Calculated properties

Q: What does PW91 give for zirconium germanate (Cmmm, no. 65) (at 1.5 GPa)?
A: The cell volume per atom is 11.4 Å^3/atom.
In experiments on ZrGeO4 (I41/a) at ambient pressure, the volume is 10.41 Å³/atom (diffraction).

Task: estimate the PET-OMAD-S (machine-learned potential) result for ordered ZnS₀.₆Se₀.₄ (I4̄m2, no. 119).
Answer: cell volume per atom 20.4 Å^3/atom

Task: estimate the DFT (PBE) result for ordered CoPdSi₀.₅Ge₀.₅ (P6̄m2, no. 187) (at 4 GPa).
Answer: cell volume per atom 12.7 Å^3/atom

Q: What does SevenNet-l3i5 (machine-learned potential) give for KBiRu₂O₆ (Imm2, no. 44) (-3% uniaxial strain along [001])?
A: The cell volume per atom is 12.5 Å^3/atom.

Q: What does DFT (PBEsol) give for Ba₃ZrPb₂O₉ (P4/mmm, no. 123)?
A: The cell volume per atom is 15.3 Å^3/atom.

Q: What does SevenNet-0 (machine-learned potential) give for La₂NiZnSb₄ (P4̄m2, no. 115) (-1.6% biaxial strain in the (110) plane)?
A: The cell volume per atom is 24.9 Å^3/atom.

Task: estimate the DFT (PBE) result for IrFe (R3̄m, no. 166).
Answer: cell volume per atom 13.4 Å^3/atom

Task: estimate the MACE-MPA-0 (machine-learned potential) result for Ba₂NbSnO₆ (P4/mmm, no. 123) (-0.75% biaxial strain in the (001) plane).
Answer: cell volume per atom 14.6 Å^3/atom

Task: estimate the PET-OMAD-S (machine-learned potential) result for ordered Sn₀.₅Si₁.₅GeC (Cm, no. 8) (-0.5% biaxial strain in the (010) plane).
Answer: cell volume per atom 15.7 Å^3/atom

Task: estimate the MACE-MPA-0+D3(BJ) (machine-learned potential) result for titanium orthosilicate (Cmmm, no. 65) (-0.75% uniaxial strain along [100]).
Answer: cell volume per atom 9.1 Å^3/atom

Q: What does DFT (PBEsol) give for Ag2S (Cmcm) (-0.5% biaxial strain in the (001) plane)?
A: The cell volume per atom is 19.3 Å^3/atom.
Experiment gives unstrained Ag2S (P21/c) a volume of 17.97 Å³/atom (diffraction).

Task: estimate the DFT (PBE) result for PtPdNi₂ (R3m, no. 160).
Answer: cell volume per atom 13.5 Å^3/atom

Task: estimate the DFT (r2SCAN) result for Y₃ScAl₂N₆ (Pmmm, no. 47).
Answer: cell volume per atom 12.4 Å^3/atom

Task: estimate the DFT (PBEsol) result for PtIrNi2Si4 (Pm).
Answer: cell volume per atom 13.3 Å^3/atom

Task: estimate the MACE-MPA-0 (machine-learned potential) result for ordered Rb₀.₅K₀.₅PbCl₃ (P4/mmm, no. 123).
Answer: cell volume per atom 37.3 Å^3/atom

Task: estimate the DFT (PBEsol) result for LaIn₆ (P4/nbm, no. 125) (+3% uniaxial strain along [100]).
Answer: cell volume per atom 26.9 Å^3/atom